Simulation summary

compound & space group & system & measured & theory & remark & result \\
\hline
NiFeP & Pnma, No. 62 & - & - & PBE & - & calculated band gap 0.00 eV \\
Fe₂YBaO₅ & Pmma, No. 51 & - & - & r2SCAN+U & - & magnetic moment 0.00 μB per atom \\
Pb₃PtBa & I4mm, No. 107 & - & - & r2SCAN & - & magnetic moment 0.00 μB per atom \\
CsCuSe4 & P21 & - & - & DD-r2SCANH with spin-orbit coupling & - & excess of the least direct gap over the band gap by DD-r2SCANH 0.03 eV \\
BeZnTe₂ & I4̄2d, No. 122 & - & - & HSEsol & - & volume 24.7 Å³ per atom \\
ZnThN2 & Pna21 & - & - & r2SCAN & - & formation energy -0.98 eV per atom \\
Rh₂SrAs₂ & P3₂21, No. 154 & - & - & r2SCAN & - & formation energy -0.89 eV per atom \\
Au₂GdLiP₂ & P3̄m1, No. 164 & - & - & r2SCAN & - & shear modulus 25 GPa; Young's modulus 68 GPa \\
CdCaO₂ & I4₁/amd, No. 141 & (0 0 1) surface plane, against: water & - & band alignment (HSE06, as a correction to r2SCAN) & - & margin for making hydrogen at pH 7 by HSE06 1.73 eV; margin for making oxygen at pH 7 by HSE06 -0.40 eV; limiting margin for splitting neutral water by HSE06 -0.40 eV \\
Rb13O7 & Imm2 & - & - & r2SCAN & - & volume 26.6 Å³ per atom \\
NaMoSi2O6 & P-1 & - & - & HSE06 & - & volume 11.2 Å³ per atom \\
PtCs₂As₂ & Cmcm, No. 63 & - & - & r2SCAN & - & density 5.89 g/cm³; energy above competing phases -25 meV/atom; cohesive energy 3.21 eV/atom \\
Fe(OH)₃ (ferric hydroxide) & Cc, No. 9 & transition: Néel & - & r2SCAN+U+rVV10 fit to orders, mean field & - & mean-field Néel temperature by the fit to orders 581 K \\
KUTaO6 & P4/nmm & - & - & r2SCAN & - & volume 15.0 Å³ per atom \\
Be₂Ni₃Sc & P6/mmm, No. 191 & - & - & r2SCAN & - & bulk modulus 159 GPa \\
AgCu3Co4O12 & Im-3 & - & - & r2SCAN & - & largest atomic moment 0.20 μB; magnetisation 0.13 T; size of the spin polarisation at Fermi level 88 %; lead of parallel spins over the best other order 8 meV per magnetic atom \\
Li3Mn2Cu2P3 & I4mm & - & - & a study of an altermagnet's splitting in HSE06 (with r2SCAN's k-mesh correction) & from a coarse k-mesh & mean altermagnetic splitting in HSE06 0.125 eV \\
SnBaN₂ & R3̄m, No. 166 & - & - & r2SCAN & - & density 7.41 g/cm³; energy above competing phases 316 meV/atom; cohesive energy 3.92 eV/atom \\
AuI (gold(I) iodide) & P4₂/ncm, No. 138 & - & density 8.25 g/cm³ (tetragonal) & r2SCAN+D4 & - & density 8.19 g/cm³; energy above competing phases -10 meV/atom \\
ReTiSr₂O₆ & P4/nbm, No. 125 & - & - & r2SCAN & - & magnetic moment 0.00 μB per atom \\
K₃NCl₆ & C2/m, No. 12 & start: HSE06 & - & GW (G₀W₀@HSE06) & - & calculated band gap 5.87 eV \\
Be₄HfScC₄ & P3̄m1, No. 164 & - & - & r2SCAN+rVV10 & - & magnetic moment 0.00 μB per atom \\
AuRb₂F₄ & P2₁/c, No. 14 & - & - & PBE & - & largest atomic moment 0.52 μB; magnetisation 0.07 T; lead of parallel spins over the best other order 0.0 meV per magnetic atom \\
In2TiCl6 & Fm-3m & - & - & PBE & - & magnetic moment 0.00 μB per atom \\
IrMnZr₂Si₂ & Pmc2₁, No. 26 & - & - & r2SCAN & - & volume 16.1 Å³ per atom \\
RbCdBr₃ (rubidium cadmium bromide) & I4/mcm, No. 140 & - & RbCdBr3 (NH4CdCl3 type, Pnma): density 4.68 g/cm³ & r2SCAN & - & density 4.46 g/cm³; energy above competing phases 28 meV/atom; cohesive energy 2.60 eV/atom \\
chalcopyrite CuTlS₂ & - & - & volume 21.87 Å³/atom (diffraction) & r2SCAN & - & volume 22.3 Å³ per atom \\
MnCuLiSe₂ & I4̄, No. 82 & - & - & r2SCAN & - & magnetic moment 0.00 μB per atom \\
Fe2RhSi & F-43m & - & - & r2SCAN & - & magnetic moment 1.27 μB per atom \\
NiZrAs & Pnma, No. 62 & - & - & r2SCAN & - & formation energy -0.96 eV per atom \\
monoclinic barium magnesium disilicate & - & - & - & HSE06 & - & volume 15.0 Å³ per atom \\
GaBa₂KSe₄ & I4̄2m, No. 121 & - & - & r2SCAN+rVV10 & - & magnetic moment 0.00 μB per atom \\